{"compound": "Mg4SnSiO8", "space_group": "P3m1", "system": "+0.5% uniaxial strain along [0001]", "method": "PBEsol", "V/N [Å³/atom]": 11.3}
{"compound": "B1 lead sulfide", "system": "ε_[001] = +0.75%, uniaxial", "method": "PBE", "V/N [Å³/atom]": 27.6, "expt.": "unstrained PbS (Fm-3m): volume = 25.86 Å³/atom (120 K, diffraction)"}
{"compound": "Nb2TaC3", "space_group": "P-3m1", "method": "PBEsol", "V/N [Å³/atom]": 11.0}
{"compound": "ZnCd2MgS4", "space_group": "P3m1", "system": "ε_[1-100] = +1%, uniaxial", "method": "PBEsol", "V/N [Å³/atom]": 22.9}
{"compound": "Pb4CoKRb2", "space_group": "Pmmn", "method": "PBE", "V/N [Å³/atom]": 40.1}
{"compound": "HfFe2SrO6", "space_group": "R3", "system": "biaxially strained by +2% in the (0001) plane", "method": "MACE-MPA-0 (machine-learned potential)", "V/N [Å³/atom]": 12.6}
{"compound": "Si2GeSn", "space_group": "P-4m2", "system": "+2% biaxial strain in the (001) plane", "method": "PBEsol", "V/N [Å³/atom]": 24.5}
{"compound": "ordered Hf0.125Ti0.875N", "space_group": "P2/m", "method": "LDA", "V/N [Å³/atom]": 9.4}